DFT results

crystal & space group & case & functional & remark & result & measured \\
\hline
Cs$_{5}$CuO$_{2}$Te & P4/mmm, tetragonal & P = 1.5 GPa & DFT-LDA & - & calculated smallest direct gap 0.606 eV & - \\
sodium iridium sulfide (NaIrS$_{2}$) & R-3m, rhombohedral & - & SCAN+rVV10 & - & calculated band gap 1.42 eV & - \\
Cs2ZrCl4Br2 & C2/m & - & DFT-LDA & doubtful & mean electron effective mass 2.12 m_e & - \\
Cs$_{2}$SF$_{4}$Cl$_{2}$ & I4/m, tetragonal & same cell size and shape as Cs$_{2}$SeF$_{4}$Cl$_{2}$ & SG4 & - & mean electronic relative permittivity 2.415; long-wavelength refractive index (mean over directions) 1.554; birefringence (extraordinary less ordinary index) 0.191 & - \\
Cs$_{2}$TaSBr$_{5}$ & I4mm, tetragonal & - & PET-OMat-S+D3(BJ) (machine-learned potential) & - & volume 34.0 Å³/atom & - \\
sodium actinium yttrium sulfide (Na$_{2}$AcYS$_{4}$) & P2/m, monoclinic & P = 4.5 GPa & r²SCAN & - & lowest optical phonon at the zone centre (negative if imaginary) 61.37 cm⁻¹ & - \\
Ba$_{2}$ScO$_{3}$F & P4/nmm, tetragonal & same cell size and shape as Ba$_{2}$YO$_{3}$F & r²SCAN & - & lowest optical phonon at the zone centre (negative if imaginary) 40.18 cm⁻¹; mean electronic relative permittivity 3.496; long-wavelength refractive index (mean over directions) 1.870; birefringence (extraordinary less ordinary index) -0.057 & - \\
hafnon (HfSiO$_{4}$) & - & (001) biaxial strain, ε$_{∥}$ = +3%, ε$_{⊥}$ = 0 & DSH & - & calculated band gap 8.37 eV & unstrained HfSiO4 (amorphous): band gap = 6.0 eV \\
Cd$_{2}$SiGeP$_{4}$ & I-4, tetragonal & - & GGA-PBEsol & - & volume 21.6 Å³/atom & - \\
Ba$_{4}$SbTe$_{2}$Cl & I4/mmm, tetragonal & - & HSE & - & calculated smallest direct gap 1.235 eV & - \\
ordered BaSe$_{0.25}$Te$_{0.75}$ & Cmmm, orthorhombic & - & GGA-PBEsol & - & hole mass (harmonic mean over directions) 0.414 m_e; shear modulus (Hill average) 18.88 GPa; Young's modulus (Hill average) 47.74 GPa; Poisson's ratio (Hill average) 0.264; longitudinal speed of sound in a polycrystal 3.356 km/s & - \\
intermetallic VCo$_{3}$Al$_{2}$ & P4/mmm, tetragonal & - & GGA-PBEsol & - & net magnetic moment 0.35 μB/atom & - \\
intermetallic YPd$_{2}$CuGa$_{2}$ & P-3m1, trigonal & - & GGA-PBEsol & - & resistivity times mean free path, ρλ (in the basal plane) 9.255 10⁻¹⁶ Ω m²; resistivity times mean free path, ρλ (along c) 12.75 10⁻¹⁶ Ω m²; Poisson's ratio (Hill average) 0.407; longitudinal speed of sound in a polycrystal 4.190 km/s; transverse speed of sound in a polycrystal 1.659 km/s; elastic Debye temperature 219.1 K & - \\
Mg2Mn2SiGe & Imma & - & r²SCAN & not the ground state & net magnetic moment 1.11 μB/atom & - \\
Ni$_{2}$GeSb & P-6m2, hexagonal & - & TM & - & mean Fermi velocity 6.498 10⁵ m/s & - \\
ordered Hg$_{0.25}$Zn$_{0.75}$Se & P-43m, cubic & - & r²SCAN & - & density 6.090 g/cm³; mean distance to the nearest neighbour 2.489 Å; lattice constant a 5.792 Å; mean distance from the Se site to its 4 nearest neighbours 2.510 Å & - \\
BaCaIr2Ge6 & Amm2 & at 3 GPa & r²SCAN & - & longest distance from Ca to its first shell of neighbours 3.497 Å; change in volume -2.905 % & - \\
scandium indium nitride (Sc$_{2}$InN$_{3}$) & P2$_{1}$/m, monoclinic & - & r²SCAN & without LO-TO splitting & highest zone-center phonon frequency 638 cm-1 & - \\
AlIn3P3As & Pm & - & r²SCAN & without LO-TO splitting & highest zone-center phonon frequency 403 cm-1 & - \\
intermetallic Ni$_{2}$InSn & Cmcm, orthorhombic & - & r²SCAN & - & formation energy -0.04 eV/atom & - \\
ordered HgAs$_{1.25}$P$_{0.75}$ & P1, triclinic & - & HISS & - & volume 25.3 Å³/atom & - \\
francium potassium yttrium bromide Fr2KYBr6 & Fm-3m & - & MS1 & doubtful & mean electron effective mass 0.86 m_e & - \\
ordered Mg$_{0.5}$Zn$_{0.5}$O & P-4m2, tetragonal & -1% uniaxial strain parallel to [001] & BLYP & - & energy relative to the unstrained cell 0.217 meV/atom; uniaxial stress, positive in tension -0.501 GPa & - \\
ordered Mg$_{0.75}$Cd$_{0.25}$Se & R-3m, rhombohedral & same cell size and shape as Mg$_{3}$ZnSe$_{4}$ & r²SCAN & - & calculated smallest direct gap 2.082 eV & - \\
intermetallic Ti$_{2}$TaMo$_{3}$ & P4mm, tetragonal & - & HSE & - & density of states within about 0.2 eV of the Fermi level 0.853 states/eV per atom & - \\
NaLiH$_{4}$O$_{2}$BrI & Pm, monoclinic & P = 8 GPa & r²SCAN & without LO-TO splitting & highest zone-center phonon frequency 3511 cm-1 & - \\
rubidium chromium hydride (Rb$_{2}$CrH$_{5}$) & P4/mmm, tetragonal & - & optPBE-vdW & not the ground state & volume 18.2 Å³/atom & - \\
ordered CdSe$_{0.6}$Te$_{0.4}$ & Imm2, orthorhombic & (010)-plane biaxial strain: -0.8% & r²SCAN & without LO-TO splitting & highest zone-center phonon frequency 190 cm-1 & - \\
intermetallic AgAuIn$_{4}$ & P4/mmm, tetragonal & - & PET-OMat-S (machine-learned potential) & - & bulk modulus 46 GPa & - \\
Ca2NI & P63/mmc & at 0.5 GPa & HISS+SOC & - & calculated smallest direct gap 3.840 eV & - \\
Rh4Bi4SeS3 & R3 & - & TASK & doubtful & mean electron effective mass 0.47 m_e & - \\
yellow HgI$_{2}$ & Cmc2$_{1}$, orthorhombic & P = 2 GPa & MACE-MPA-0+D3(BJ) (machine-learned potential) & doubtful & volume 32.3 Å³/atom & HgI2 (Cmc21) at ambient pressure: volume = 40.75 Å³/atom (diffraction) \\